Simulation summary

V₇Ir intermetallic (I4/mmm, #139), neutral Ir antisite on the vanadium site (Ir_V) (site 1 of 3), supercell of 32 atoms, under vanadium-rich conditions
functional: r²SCAN
formation energy E_f: 1.21 eV

calcium molybdenum oxide CaMo₂O₄ (Cmcm, #63), neutral missing Mo atom (V_Mo), 42-atom supercell, referenced to the pure elements
functional: r²SCAN
formation energy E_f: -1.16 eV

potassium difluorodioxoiodate (Pca2₁, #29)
functional: HSE06
a: 8.513 Å
b: 6.034 Å
cell length c: 8.543 Å
ρ: 3.572 g/cc
avg. NN distance r_NN: 2.003 Å
smallest interatomic separation: 1.773 Å
measured: a = 8.394 Å (on the paper's own axes)

hafnium titanium nitride Hf₃TiN₄ (P4/mmm, #123), O substituting for N (O_N) (next to 2 Hf and 4 Ti), substitution level 1/16
functional: vdW-DF2
substitution energy E_sub: -1.97 eV

magnesium ruthenium hydride Mg₂RuH₆ (Fm3̄m, #225), (1 1 1)-oriented surface, 3.8 Å thick film
functional: HSE12
computed E_g (direct): 5.319 eV

LiSrBi (P4/nmm)
functional: AM05
C44: 22.41 GPa
Poisson's ratio from the Hill-averaged bulk and shear moduli: 0.205
longitudinal wave speed c_L in a polycrystal: 3.212 km/s
transverse elastic wave velocity in the polycrystal: 1.956 km/s
Debye characteristic temperature from elastic data: 209.2 K

TiCoAl₂ intermetallic (R3̄m, #166)
functional: PBEsol
computed band gap E_g: 0.00 eV

FePd₈ intermetallic (I4/mmm, #139), (1 0 0)-oriented surface, 8.2 Å thick film
functional: MEAM (force field)
surface energy γ: 1.81 J/m^2

Nb₂Ir₂GaBi intermetallic (Fdd2, #43), Co substituting for Ir (Co_Ir), substitution level 1/8
functional: HSE06
computed widest band gap in the vicinity of the Fermi level: 1.077 eV
computed ε(lowest unoccupied) − ε(highest occupied): 1.077 eV

fluorite-type CoSi2 (Fm-3m), As substituting for Co, 1 in 8
functional: r2SCAN+rVV10
near-Fermi-level density of states (DOS, window half-width ≈ 0.4 eV): 0.207 states/eV per atom

hexagonal ZrO (P-62m), Ag substituting for Zr (6-fold site), 1 in 18
functional: SOGGA
remark: doubtful: it includes the strain energy of another functional's geometry
substitution energy E_sub: 4.78 eV

hafnium tantalum niobium nitride HfTaNbN₃ (P3m1, #156)
functional: PBEsol
near-Fermi-level density of states (DOS, window half-width ≈ 0.4 eV): 0.272 states/eV per atom